DFT results

Crystal  Symmetry  Case  Theory  Volume [Å3/atom]  experiment
vanadium pentoxide (V2O5)  I4/mmm  -  SevenNet-l3i5 (machine-learned potential)  16  V2O5 (Pmmn): volume 12.91 Å³/atom (diffraction)
Bi3Sr2Rb5  I4/mmm  -  PET-OMat-S (machine-learned potential)  49  -
RbO3Cl  R3m  -  r2SCAN+D4  17  volume 17.51 Å³/atom (diffraction)
MoZrTi2C4  C2/m  ε_biax = -1% in the (001) plane  PET-MAD-S 1.6 (machine-learned potential)  11  -
body-centered cubic potassium  -  -  PET-MAD-S 1.6 (machine-learned potential)  75  volume 72.23 Å³/atom (78 K, diffraction)
BiLiSe2  P4mm  -  PBE  26  -
GeBiSbTe4  R3m  -  LDA  30  -
LuGe2TaO6  P4/mmm  -  SevenNet-l3i5 (machine-learned potential)  14  -
scheelite-type SrMoO4  I41/a  -  PBE  15  volume 14.59 Å³/atom (diffraction)
Fe2CaP2  I4/mmm  -  PBE  15  volume 14.84 Å³/atom (diffraction)
PbCdLi2  Fm-3m  -  PET-OMat-S (machine-learned potential)  20  volume 18.71 Å³/atom (diffraction)
MnFe6Co  P4/mmm  -  PBE  11  -
Rb2Ca2AsSb  P4mm  +0.5% biaxial strain in the (001) plane  LDA  36  -
Mg2TiGeO6  R3  -  rigid-ion Morse (force field)  10  -
fcc nickel  -  ε_biax = -0.5% in the (111) plane  PBEsol  10  unstrained Ni (Fm-3m): volume 10.94 Å³/atom (diffraction)
NbMoN2  P4/mmm  -  PBEsol  10  -
RuHfB  P-62m  -  MACE-MPA-0 (machine-learned potential)  13  -
CuPt-ordered AlGaAs2  -  uniaxially strained by -1.5% along [0001]  PBE  24  -
Mo6WTa  Pm  ε_biax = -1% in the (001) plane  PET-OMAD-S (machine-learned potential)  15  -
ZnMn2S4  Fd-3m  -  PET-OMat-S (machine-learned potential)  17  -
CdSiN2  P-6m2  -  SevenNet-0 (machine-learned potential)  13  -
BiPO4  Cmcm  -  PET-OMat-S (machine-learned potential)  14  BiPO4 (P21/m): volume 13.44 Å³/atom (diffraction)
AsGa2AlN4  P-4m2  9 GPa  LDA  11  -
NiPtMnFe  Pmmm  ε_biax = +3% in the (001) plane  PBEsol  13  -